Calculated properties

Formula  Space group  Case  expt.  Method  Result
Cu₂AlBS₄  I4̄, tetragonal  -  -  HSE06  κ_ph at 300 K along the most thermally conductive direction, from the BTE at the HSE06 level 6.91 W m⁻¹ K⁻¹
Ba₂TeO₅  Pnma, orthorhombic  (001) facet  -  r2SCAN+rVV10  VBM depth below vacuum 4.2 eV
ZnAlSbTe  R3m, rhombohedral  -  -  a thermal average over PBEsol's bands (fitted to HSE06's, with spin-orbit coupling)  conduction-band conductivity mass m*_σ based on HSE06 band energies 0.180 m0
Cu2In2SeS3  C2  -  CuInSe0.5S1.5 (alloy, I-42d): band gap = 1.33 eV (film, 295 K, optical transmission)  HSE06  calculated lowest direct bandgap 1.09 eV
LaPdBi intermetallic  F4̄3m, cubic  -  -  r2SCAN  bulk modulus 76 GPa
Mo₃Ru intermetallic  Pm3̄n, cubic  -  -  r2SCAN  bulk modulus 285 GPa
silver zinc aluminum oxide (AgZn₂AlO₄)  I4̄2m, tetragonal  -  -  a thermal average over PBEsol's bands (fitted to HSE06's)  conduction-band conductivity mass m*_σ based on HSE06 band energies 0.312 m0
gamma-copper molybdate  -  -  -  r2SCAN+U  crystallographic density D_x 4.84 g/cm^3; signed distance to the hull of all other phases (positive above) 17 meV per atom